We ran r²SCAN on Sr2TiMnO6 (Fm-3m) and found that its net magnetic moment is 0.30 μB/atom. When LaPtIn (P-62m) is calculated with GGA-PBE, the formation energy is -0.98 eV/atom. We ran GGA-PBEsol on Cd₃SSeTe (P3m1) (-1% biaxial strain in the (11-20) plane) and found that its volume is 28.7 Å³/atom. When ordered Hf₀.₇₅Ti₀.₂₅O₂ (Pmm2) is calculated with MACE-MPA-0 (machine-learned potential), the volume is 11.1 Å³/atom. When a sheet of Hf2S2SeTe is calculated with r²SCAN, the electron affinity is 4.85 eV. When ClCs₂F (R-3m) (+1.2% biaxial strain in the (0001) plane) is calculated with HSE06@PBE, the calculated smallest direct gap is 6.370 eV. We ran BLYP on CoPdSi₄ (P4/mmm) (remark: doubtful: it includes the strain energy of another functional's geometry) and found that its formation energy is -0.06 eV/atom. We ran GGA-PBEsol on Ba₂O₉SrTi₃ (Cmmm) (-3% biaxial strain in the (001) plane) and found that its longest distance from O to its first shell of neighbours is 2.019 Å and its strain normal to the (001) plane is 2.225 %. We ran SevenNet-l3i5 (machine-learned potential) on Al₂GaNi₉ (P4/mmm) (remark: without LO-TO splitting) and found that its highest zone-center phonon frequency is 313 cm-1. When Cs2AlGaS4 (C2) (+1.2% biaxial strain in the (001) plane) is calculated with r²SCAN, the mean electron effective mass is 0.39 m_e. When Pb₃Se₂Te (P-3m1) (+0.75% biaxial strain in the (0001) plane) is calculated with r²SCAN, the energy relative to the unstrained cell is 0.735 meV/atom and the mean in-plane stress, positive in tension is 0.527 GPa. When AlB₅N₄P₂ (Amm2) is calculated with GFN1-xTB (tight binding), the volume is 12.4 Å³/atom. When HfSiO4 (P-4m2) (at 20 GPa) is calculated with HSE06@PBE, the calculated smallest direct gap is 4.337 eV. When AlLa₂O₆Ru (P4/mmm) (at 4 GPa) is calculated with DFT-LDA, the lattice constant a is 5.397 Å, the lattice constant c is 3.758 Å, the density is 7.612 g/cm³, the mean distance to the nearest neighbour is 2.018 Å, the shortest distance from O to its first shell of neighbours is 1.838 Å and the longest distance from O to its first shell of neighbours is 1.979 Å. When wurtzite indium antimonide is calculated with r²SCAN, the elastic constant C44 is 17.05 GPa, the Poisson's ratio (Hill average) is 0.282, the Vickers hardness (empirical estimate) is 3.247 GPa, the longitudinal speed of sound in a polycrystal is 3.561 km/s, the transverse speed of sound in a polycrystal is 1.964 km/s and the elastic Debye temperature is 198.8 K. Experimentally, InSb (F-43m) has a Poisson's ratio of 0.298 (isotropic average of measured elastic constants), a Knoop hardness of 2.2 GPa, a longitudinal speed of sound of 3.59 km/s (293 K), a transverse speed of sound of 1.91 km/s (293 K) and a Debye temperature of 206 K (calorimetric). We ran GFN1-xTB (tight binding) on ordered Si₀.₅Sn₀.₅ (P6₃/mmc) and found that its volume is 19.0 Å³/atom. We ran PBE0 on NbBr4 (C2/m) (+4.5% biaxial strain in the (100) plane, other dimensions held) and found that its calculated band gap is 2.47 eV. We ran r²SCAN on beta-tridymite silica (P6₃/mmc) and found that its lattice constant a is 5.236 Å, its lattice constant c is 8.542 Å, its density is 1.968 g/cm³, its mean distance to the nearest neighbour is 1.603 Å, its shortest distance from O to its first shell of neighbours is 1.602 Å and its longest distance from O to its first shell of neighbours is 1.603 Å. In experiments on it, a = 5.046, c = 8.256 Å (tridymite) and the density is 2.2 g/cm³ (high tridymite, given as specific gravity). When Na₂Nb₃S₆ (R32) is calculated with GGA-PBE (remark: doubtful), the density of states within about 0.4 eV of the Fermi level is 0.294 states/eV per atom. When Ba₂LaO₆Ta (Fm-3m) is calculated with GGA-PBEsol, the calculated band gap is 3.48 eV. We ran r²SCAN+SOC on C₂N₂NbTa₇ (Pm) (-1.2% biaxial strain in the (010) plane) and found that its density of states within about 0.4 eV of the Fermi level is 0.355 states/eV per atom. We ran PET-OMat-S (machine-learned potential) on ordered Cs₀.₅Rb₀.₅Br₄ (Pc) and found that its formation energy is -0.96 eV/atom. When CdFe₅O₈ (I-4m2) is calculated with PBE+U, the lattice constant a is 6.123 Å and the lattice constant c is 8.833 Å. We ran GGA-PBEsol on spinel Co₂S₄Zn and found that its lattice constant a is 9.496 Å, its density is 4.832 g/cm³, its mean distance to the nearest neighbour is 2.246 Å, its shortest distance from S to its first shell of neighbours is 2.235 Å and its longest distance from S to its first shell of neighbours is 2.315 Å. When a sheet of HfZrS4 (+3% biaxial strain in its plane) is calculated with GGA-PBEsol, the electron affinity is 5.16 eV. We ran GGA-PBEsol on NbO₄Sn (Cmmm) (at 3 GPa) and found that its lattice constant a is 6.758 Å, its lattice constant b is 6.871 Å, its lattice constant c is 3.084 Å, its density is 6.393 g/cm³, its mean distance to the nearest neighbour is 2.025 Å and its shortest distance from Nb to its first shell of neighbours is 1.986 Å. When ordered HfS₀.₅Se₁.₅ (P-3m1) (P-3m1 order with 12% unlike pairs) is calculated with DFT-LDA (remark: doubtful: the gap is so narrow that the bands may be crossed or inverted), the calculated smallest direct gap is 1.044 eV. Experimentally, HfS0.5Se1.5 (alloy, P-3m1) has a band gap of 1.35 eV (300 K, optical absorption edge). When BiNbTe₄ (Imma) (-0.5% biaxial strain in the (010) plane) is calculated with GGA-PBEsol, the volume is 32.4 Å³/atom. We ran GGA-PBEsol on AsBPTl (R3m) (-3% biaxial strain in the (11-20) plane) and found that its density of states at the Fermi level is 0.117 states/eV per atom, its energy relative to the unstrained cell is 16.72 meV/atom and its mean in-plane stress, positive in tension is -4.714 GPa. When Pb2GaNbO6 (Amm2) is calculated with GGA-PBEsol, the density is 8.797 g/cm³, the mean distance to the nearest neighbour is 2.036 Å, the lattice constant a is 7.919 Å, the lattice constant b is 5.645 Å, the lattice constant c is 5.684 Å and the mean distance from the Ga site to its 6 nearest neighbours is 2.009 Å. When Pb₃SSe₂ (P-3m1) is calculated with GGA-PBEsol, the bulk modulus is 56 GPa. When C₂WZr (P-6m2) (+1% biaxial strain in the (0001) plane) is calculated with PET-OMat-S (machine-learned potential), the energy relative to the unstrained cell is 4.212 meV/atom and the mean in-plane stress, positive in tension is 5.678 GPa.